C4H10N2O4 (P212121): calculated and measured properties

Band gap: calculated: SCAN+rVV10 5.29 eV; r2SCAN+D3(BJ)-ATM 5.28 eV; EV93 4.82 eV; optB88-vdW 4.78 eV; DD-RSH-CAM 9.68 eV; r2SCAN+rVV10 5.25 eV; rVV10 4.65 eV; LDA 4.70 eV; HSE06+D3 6.62 eV; HSE06+D3(BJ) 6.62 eV; DD-r2SCANH 9.11 eV; r2SCAN+D3(BJ) 5.28 eV | measured: 5.1 eV (optical gap, single crystal, UV-vis absorbance and diffuse reflectance edge)
Volume: calculated: MACE-MPA-0+D3(BJ) (machine-learned potential) 8.23 Å³/atom; r2SCAN+D3(BJ)-ATM 7.778 Å³/atom; PET-MAD-S 1.6+D3(BJ) (machine-learned potential) 7.752 Å³/atom; LDA 7.215 Å³/atom; r2SCAN+D3(BJ) 7.732 Å³/atom; r2SCAN+rVV10 7.685 Å³/atom; SCAN+rVV10 7.538 Å³/atom; HSE06+D3(BJ) 7.838 Å³/atom; HSE06+D3 7.78 Å³/atom; rVV10 7.898 Å³/atom | measured: 8.11 Å³/atom (diffraction)